First-principles data

r2SCAN predicts that PTaC2 (P3m1) has a calculated electronic band gap of 0.00 eV.

r2SCAN predicts that In4Ga2AsP5 (Cm) has a calculated electronic band gap of 1.13 eV.

r2SCAN gives ordered Al0.5Ga1.5O3 (Cm) a calculated electronic band gap of 3.09 eV. Experimentally, Al0.5Ga1.5O3 (alloy, monoclinic beta, C2/m) has a band gap of 5.15 eV (film, XPS energy loss onset).

HSE06@PBE predicts that GeSnSi2O8 (Pmmm) has a calculated electronic band gap of 3.66 eV.

revPBE+D3(BJ) gives the (11-20) surface of strontium silver arsenide (SrAgAs) (P63/mmc) (d_slab = 6.7 Å) a calculated electronic band gap of 0.00 eV.

PBEsol gives ordered Hf0.25Ti0.75(100) surface (Imm2) (d_slab = 4.5 Å) a calculated electronic band gap of 0.00 eV.

PBE+D3(BJ) predicts that a nanosheet of BiSbTe3 (P2/m) (1 layer thick) has a calculated electronic band gap of 0.86 eV.

revPBE predicts that the (10-10) surface of lutetium trifluoride (LuF3) (P-3m1) (d_slab = 6.7 Å) has a calculated electronic band gap of 7.20 eV.

HSE06@PBE predicts that a (110)-oriented film of gallium(III) arsenide (GaAs) (thickness of about 8 Å, with substitution of the outermost As by Sb) has a calculated electronic band gap of 1.09 eV.

PBE predicts that ordered Mg0.8Cd0.2O(010) surface (Immm) (d_slab = 6.6 Å) has a calculated electronic band gap of 2.14 eV.

GLLB-SC gives a nanosheet of ordered AlTe0.5Se0.5 a calculated electronic band gap of 2.81 eV.

HSE06@PBE gives the (10-10) surface of wurtzite InP (P63mc) (10.9 Å film) a calculated electronic band gap of 1.56 eV. In the lab, InP (P63mc) shows a band gap of 1.42 eV (nanostructure, 300 K, photoluminescence).

PBE gives a nanosheet of PbSnI2Br2 a calculated electronic band gap of 2.03 eV.

LDA predicts that a nanosheet of boron trioxide (B2O3) (R-3c) (1 layer thick) has a calculated electronic band gap of 5.16 eV. As measured, bulk B2O3 (amorphous) has an optical gap of 7.2 eV.

PW91 gives magnesium zinc sulfide (MgZn2S3) (P3m1) a calculated electronic band gap of 2.36 eV.

PBE gives the (010) surface of NaLi2Sc3N3Cl3 (Cm) (15.0 Å film) a calculated electronic band gap of 2.95 eV.